Formula; Space group; Theory; V/N [Å3/atom]; experimental value
VP; I41md; DFT-PBEsol; 12.9; VP (P63/mmc): volume = 13.62 Å³/atom (diffraction)
CsMgIrCl6; P312, #149; DFT-PBEsol; 29.4; -